With optB86b-vdW, we obtain for zirconium trichloride (P63/mcm) a volume of 26.2 Å³/atom. When ZrCl3 (C2/m) is measured, the volume is 40.84 Å³/atom (diffraction).

Calculations on niobium pentaiodide (P-1) with r²SCAN yield a volume of 41.8 Å³/atom. As measured, it has a volume of 37.95 Å³/atom (diffraction).

Calculations on kyawthuite (BiSbO4) (C2/c) with r2SCAN+rVV10 yield a cohesive energy of 4.38 eV per atom.

With revPBE, we obtain for zinc oxide a longitudinal speed of sound of 5.73 km/s, a transverse speed of sound of 2.79 km/s and a Debye temperature of 400 K. Experimentally, it has a longitudinal speed of sound of 6.4 km/s (300 K), a transverse speed of sound of 2.945 km/s (wurtzite) and a Debye temperature of 415.8 K (wurtzite, single crystal, 293 K, from elastic constants, ultrasonic pulse).

Calculations on Ti2InC MAX phase with BEEF-vdW yield an isotropic shear modulus of 97.2 GPa, an isotropic Young's modulus of 232 GPa, an isotropic Poisson's ratio of 0.192, an elastic constant C11 of 279 GPa, an elastic constant C12 of 63.7 GPa and an elastic constant C13 of 51.7 GPa.

With B3LYP, we obtain for pyrite-type manganese diselenide a volume of 23.6 Å³/atom. Experimentally, MnSe2 (Pa-3) has a volume of 22.02 Å³/atom (diffraction).

Calculations on CuCd(SeO3)2 (P21/c) with LAK yield a magnetic moment of 0.10 μB/atom.

With HSEsol, we obtain for fluorite-type SrCl2 (Fm-3m) a bulk modulus of 39 GPa. As measured, it has a bulk modulus of 34.3 GPa.

Calculations on pyrochlore yttrium dititanate with HSEsol (remark: without LO-TO splitting) yield a highest zone-center phonon of 816 cm-1.

With LC-ωPBE, we obtain for TlTaS3 (thallium tantalum sulfide) (Pnma) (with r2SCAN cell and atomic positions) a calculated least direct gap of 5.43 eV. When it is measured, the band gap is 0.78 eV (chain structure of edge-sharing double octahedra, powder, optical measurement).

With rVV10, we obtain for hcp titanium an elastic constant C33 of 193 GPa, an elastic constant C44 of 43.2 GPa and an elastic constant C66 of 47.2 GPa. In the lab, Ti (P63/mmc) shows a C33 of 189.4 GPa (hcp, single crystal, 73 K), a C44 of 46.7 GPa (single crystal, 300 K) and a C66 of 35.2 GPa (hexagonal, single crystal, 298 K).

With LDA, we obtain for rock-salt AgBr (Fm-3m) a longitudinal speed of sound of 3.34 km/s, a transverse speed of sound of 1.31 km/s and a Debye temperature of 154 K. As measured, AgBr (Fm-3m) has a longitudinal speed of sound of 2.9 km/s and a Debye temperature of 150 K.

Calculations on orthorhombic dimolybdenum carbide with MACE-MPA-0 (a learned potential that was trained on PBE), at its own relaxed structure and not DFT's yield a volume of 12.4 Å³/atom.

With r2SCAN+D3, we obtain for X2-yttrium orthosilicate a static dielectric constant of 11.1. As measured, it has a static permittivity of 9.8 (least principal value, infrared generalized ellipsometry).

With BEEF-vdW, we obtain for tetragonal TlInTe2 (I4/mcm) a longitudinal speed of sound of 2.24 km/s, a transverse speed of sound of 1.27 km/s and a Debye temperature of 126 K. In the lab, it shows a Debye temperature of 148 K (TlSe type).

Calculations on CrSb2 (Pnnm) with rev-vdW-DF2 yield a lattice constant a of 6.011 Å, a lattice constant b of 6.871 Å and a lattice constant c of 3.300 Å. In experiments on CrSb2 (Pnnm), a = 6.028, b = 6.874, c = 3.272 Å (powder, on the paper's own axes).

Calculations on mercury indium sulfide thiospinel with PBE0 yield a volume of 23.2 Å³/atom. Measurements on HgIn2S4 (Fd-3m) find a volume of 22.57 Å³/atom (diffraction).

Calculations on ZrSiS (P4/nmm) with PBE0 yield a lattice constant a of 3.544 Å and a lattice constant c of 8.033 Å. Experimentally, ZrSiS (P4/nmm) has a = 3.544 Å (tetragonal).

With vdW-DF2, we obtain for orthorhombic germanium selenide a lattice constant a of 11.970 Å, a lattice constant b of 4.000 Å and a lattice constant c of 4.850 Å. When it is measured, a = 10.79, b = 3.82, c = 4.38 Å (diffraction, on the paper's own axes).

With r2SCAN0, we obtain for CaTa2O6 (Pnma) a lattice constant a of 11.039 Å, a lattice constant b of 7.471 Å and a lattice constant c of 5.348 Å. As measured, it has a = 11.068, b = 7.505, c = 5.378 Å (diffraction, on the paper's own axes).

With r2SCAN+rVV10 with independent particles and G0W0's gap, at long wavelengths, we obtain for NaCl-type sodium bromide (lattice parameters and atomic positions from r2SCAN+rVV10) a refractive index of 1.61 and a birefringence of 0.000. As measured, it has a refractive index of 1.6412 (B1, at 589 nm).

With HSEsol, we obtain for β-lithium gallate an elastic constant C33 of 164 GPa, an elastic constant C44 of 54.8 GPa and an elastic constant C66 of 55.1 GPa.

Calculations on ZrW2O8 (P213) with PBE+D3 (remark: D3 may have made this false) yield a volume of 17.9 Å³/atom. When ZrW2O8 (P213) is measured, the volume is 17.44 Å³/atom (diffraction).

With HSE06, we obtain for dithallium tritelluride (Cc) a formation energy of -0.20 eV/atom. Measurements on Tl2Te3 (C2/c) find a formation enthalpy of -0.187 eV per atom (at 298 K, by electromotive force measurements).

Calculations on ruthenium with rVV10 yield a bulk modulus of 296 GPa. In experiments on Ru (P63/mmc), the bulk modulus is 320.8 GPa (298 K, isothermal).

Calculations on anatase titanium dioxide with LDA yield a volume of 11.0 Å³/atom. When TiO2 (I41/amd) is measured, the volume is 11.37 Å³/atom (298 K, diffraction).

With revPBE+D3, we obtain for BiCu3O2(SeO3)2Cl (Pmmn) (remark: of the electrons alone, at long wavelengths) a refractive index of 2.56 and a birefringence of 0.408.

With G0W0@HSE06, we obtain for Ba4Ge3S9Cl2 (P63) (lattice parameters and atomic positions from r2SCAN+rVV10) a calculated least direct gap of 4.76 eV. As measured, Ba4Ge3S9Cl2 (P63) has a band gap of 2.91 eV (hexagonal).

With G0W0@HSE06, we obtain for AgPd(IO3)3 (P-1) (with r2SCAN cell and atomic positions) a calculated least direct gap of 4.27 eV.

Calculations on Cs2CO3 (P21/c) with r²SCAN yield a lattice constant a of 6.174 Å, a lattice constant b of 10.310 Å, a lattice constant c of 8.211 Å and a cell angle β of 96.61 degrees.

With SCAN, we obtain for PbCl2-type barium bromide a volume of 34.3 Å³/atom. Experimentally, it has a volume of 33.90 Å³/atom (diffraction).

Calculations on γ-copper(I) bromide with r2SCAN+rVV10 yield a TO phonon at Γ of 141 cm⁻¹. In experiments on CuBr (F-43m), the zone-centre TO phonon is 135 cm⁻¹ (zincblende, 40 K).